Computed values

At the HSE06 level, F8 Ni1 Pd2 in C2/m (remark: not the ground state) shows a calculated bandgap of 0.00 eV.
According to r²SCAN+SOC, Cr3Si-type Mo<sub>3</sub>Al has a density of states within about 0.4 eV of the Fermi energy of 0.434 states/eV per atom.
According to HSE06, Ti substituting for Sc in ScIn2N3 in P-3m1 (1 in 4) (remark: doubtful) has a calculated largest E<sub>g</sub> near the Fermi energy of 1.040 eV.
At the HSE06 level, the O4 Sc1 W1(010) surface in Cmmm (6.9 Å thick layer) shows a density of states within about 0.2 eV of the Fermi energy of 0.308 states/eV per atom.
According to SCAN+rVV10, As4 Mg1 in P2<sub>1</sub>/c has a median of the optical transition energies of 3.819 eV.
According to HSE06, the (11-20) surface of In2AlN3 in P-3m1 (9.4 Å film) has a calculated direct gap E<sub>g</sub>,dir of 0.226 eV.
According to SCAN+rVV10, tungsten on the tin site in kesterite-type Cu<sub>2</sub>ZnSnSe<sub>4</sub> (substituted fraction x = 1/5) has a total spin moment per cell of 2 μB and a highest spin magnetic moment among all atomic sites of 1.357 μB.
At the WC level, the Al1 Au1 S2(101) surface in P4<sub>2</sub>/m (4.2 Å thick layer) shows an electron affinity of 3.67 eV.
According to GGA-PBEsol, Ca1 La1 P1 Te1 in R3m has a hole effective mass m<sub>h</sub>* harmonically averaged over directions of 0.365 m₀, a Voigt–Reuss–Hill shear modulus of 32.66 GPa, a polycrystalline Young's modulus (Hill) of 81.73 GPa, an elastic stiffness coefficient c<sub>11</sub> of 99.27 GPa and an elastic stiffness coefficient c<sub>12</sub> of 30.47 GPa.
At the GGA-PBEsol level, tungsten on the molybdenum site in double perovskite Ba<sub>2</sub>YMoO<sub>6</sub> (substituted fraction x = 1/4) shows a ΔE<sub>sub</sub> of -0.69 eV.
At the r²SCAN level, Br6 Po1 Rb2 in Fm-3m shows a lattice parameter a of 10.97 Å.
At the r²SCAN level, Ag2 Ga1 Zn1 Zr12 in Fm-3 shows a formation enthalpy of -0.13 eV per atom.
At the vdW-DF3-opt1 level, a neutral zinc vacancy defect (14-fold site) in Ag1 Rh2 Zn3 in Cmmm (24-atom host supercell) shows a density of states within about 0.4 eV of the Fermi energy of 0.360 states/eV per atom.
According to GGA-PBEsol, the Bi2 F8 Zn1(010) surface in C2/m (11.0 Å thick layer) has an ionisation energy of 7.64 eV.
According to BEEF-vdW, B15 Ga3 O2 P16 in P3 (pair in the far arrangement) (remark: doubtful: it includes the strain energy of another functional's geometry) has a defect–defect interaction energy (negative if attractive) of -2.242 eV.
According to HISS, the As1 Cl1 Sr2(11-20) surface in R-3m (11.1 Å thick layer) has an ionisation energy of 3.85 eV.
According to r²SCAN, Mg1 Zr3 in R-3m has a density of states within about 0.2 eV of the Fermi energy of 1.063 states/eV per atom and a Fermi velocity averaged over the Fermi surface of 3.646 10⁵ m/s.
At the r²SCAN level, a neutral Cu vacancy (site 1 of 3) in AgCu5 in P4/mmm (54-atom cell) shows an average nearest-neighbor outward relaxation at the defect site of -0.035 Å and a maximum host-atom displacement of 0.065 Å.
According to GGA-PBEsol, Si substituting for Ga in LiIrGa2 in Fm-3m (1 in 16) has a ΔE<sub>sub</sub> of -0.12 eV.
At the GGA-PBEsol level, Cu1 Ni2 Ti1 in P4/mmm shows a density of states within about 0.2 eV of the Fermi energy of 0.386 states/eV per atom and a Fermi velocity averaged over the Fermi surface of 4.282 10⁵ m/s.
According to r²SCAN, a slab model of the (111) surface of In2 N1 Ti6 (thickness ≈ 10 Å, indices referred to the ordered cell, Fe substituted for the outermost In) (remark: doubtful) has a density of states within about 0.2 eV of the Fermi energy of 0.819 states/eV per atom and a highest spin magnetic moment among all atomic sites of 2.604 μB.
According to HSE12s, a neutral sulfur vacancy defect in S2 Sc4 Se1 in R-3m (28-atom host supercell) has a density of states within about 0.4 eV of the Fermi energy of 0.513 states/eV per atom.
At the HSE06 level, the (010) surface of ZrMoSi in Pnma (3.5 Å film) shows a density of states within about 0.2 eV of the Fermi energy of 0.456 states/eV per atom.
According to HSE06, B5P2AsBi2 in P1 has a formation enthalpy of 0.18 eV per atom.
At the r²SCAN level, the (100) surface of ZrAg2 in I4/mmm (7.0 Å film) shows a workfunction of 3.71 eV.
According to HSE06, the Ba1 O6 Sc2 Sr2(101) surface in I4/mmm (4.0 Å thick layer) has a calculated direct gap E<sub>g</sub>,dir of 4.268 eV.
According to HSE06, the (10-10) surface of CsMgBr3 in P63/mmc (19.6 Å film) has an electron affinity of 1.22 eV.
At the HLE17 level, a slab model of the (100) surface of Al1 Bi1 O3 (ca. 8 Å thick, in the ordered crystal's own setting) shows an ionisation energy of 7.05 eV.
According to r²SCAN, Zr substituting for W in hexagonal WSi2 in P6222 (16.7% Zr) has a lattice parameter a of 4.687 Å, a c-axis length of 6.545 Å, a ⟨d<sub>NN</sub>⟩ (dopant site, 10-fold coordination) of 2.670 Å and a relative change in volume per atom of 3.371 %.
At the GGA-PBEsol level, palladium on the indium site in fluorite-type PtIn<sub>2</sub> (substituted fraction x = 1/16) (remark: doubtful) shows a ΔE<sub>sub</sub> of 0.56 eV.
When bulk Ga5PAs4 (alloy, F-43m) is measured, the band gap is 1.62 eV (300 K). According to HSE06@PBE, the (100) surface of Ga5PAs4 in Imm2 (4.0 Å film) has a calculated direct gap E<sub>g</sub>,dir of 2.338 eV.
According to mTASK, a neutral aluminum vacancy defect in Al1 C2 Mn4 Sn1 in P-6m2 (32-atom host supercell) (remark: not the ground state; doubtful) has a total spin moment per cell of 49.2 μB.